DFT results

Calculations on C40 chromium disilicide (P6222, no. 180) with HSE06 hybrid DFT yield a calculated VBM–CBM gap of 1.4 eV. Experimentally, it has a band gap of 0.4 eV (hexagonal C40, quoted from earlier experiments).
With HSE06 hybrid DFT, we obtain for Co4P4Se3S (R3) a volume of 14 A^3/atom.
With vdW-DF3-opt1, we obtain for cubic LiMgPdPb (F-43m, no. 216) an average DOS within approximately ±0.2 eV of the Fermi level of 0.271 states/eV per atom and an average v_F of 9.519 10⁵ m/s.
Calculations on rhombohedral HgPtF6 (R-3, no. 148) with r2SCAN meta-GGA yield a median photon energy of the optical transitions of 6.755 eV.
Calculations on CuAlS2 (P-4m2) with GGA-PBEsol yield a volume of 18 A^3/atom. Experiment gives CuAlS2 (I-42d) a volume of 18.38 Å³/atom (diffraction).
With PET-OMat-S (machine-learned potential), we obtain for IrCoRhAl4 (Amm2) (+1% biaxial strain in the (001) plane) a strain-induced change in total energy of 2.624 meV per atom and a direction-averaged in-plane stress σ_ip (positive for tension) of 2.868 GPa.
With GGA-PBEsol, we obtain for Mo3P2 (P4/mbm) (remark: doubtful: the cell is unstable against strain in DFT) a single-crystal elastic constant C11 of 203.3 GPa, a single-crystal elastic constant C12 of 357.2 GPa, a single-crystal elastic constant C13 of 200.3 GPa, a single-crystal elastic constant C33 of 332.0 GPa and a single-crystal elastic constant C44 of 130.1 GPa.
With r2SCAN meta-GGA, we obtain for Co3GaC (Pm-3m) (remark: doubtful: the average over energy may be far from the value at the Fermi level itself, and can even change the other way) an average DOS within approximately ±0.2 eV of the Fermi level of 0.546 states/eV per atom.
Calculations on tetragonal Ba2ScC4 (I4/mmm, no. 139) with GGA-PBEsol yield a formation enthalpy of 1.4 eV atom⁻¹.
Calculations on monoclinic CsTiSe2 (C2/c, no. 15) ((100) in-plane biaxial strain of -2%) with PET-OMat-S (machine-learned potential) yield a strain-induced change in total energy of 2.844 meV per atom and a direction-averaged in-plane stress σ_ip (positive for tension) of -0.604 GPa.
With HSE06 hybrid DFT, we obtain for monoclinic In2Al6AsPSb6 (Cm, no. 8) ((001) in-plane biaxial strain of -3%) a volume of 27 A^3/atom.
With r2SCAN meta-GGA, we obtain for α-PbO2-type tin dioxide (Pbcn, no. 60) an E_onset (α = 10 μm⁻¹) of 4.093 eV, a reflectance at 589 nm of 12.75 %, an index of refraction n for 589 nm light of 2.111, an imaginary part of the refractive index at 589 nm of 0.016, an index of refraction n for 193 nm light of 2.268 and an imaginary part of the refractive index at 193 nm of 0.578. Experiment gives SnO2 (P42/mnm) a refractive index of 1.997 (at 589 nm).
Calculations on cubic Cr2AuSe4 (Fd-3m, no. 227) (spin arrangement: tetrahedral) with r2SCAN meta-GGA yield a largest atomic spin magnetic moment of 2.812 μ_B and a ΔE relative to the FM-initialised state of 96.79 meV per Cr atom.
With DFT-LDA, we obtain for tetragonal Na2GeMoN4 (I-4, no. 82) a volume of 14 A^3/atom.
Calculations on Ba3Sn5 (Cmcm) (+2% biaxial strain in the (001) plane) with PBEsol+D3 yield a strain-induced change in total energy of 6.057 meV per atom and a direction-averaged in-plane stress σ_ip (positive for tension) of 1.380 GPa.
Calculations on Sb3Te4 (P63/m) with HSE06 hybrid DFT yield an average DOS within approximately ±0.4 eV of the Fermi level of 0.469 states/eV per atom.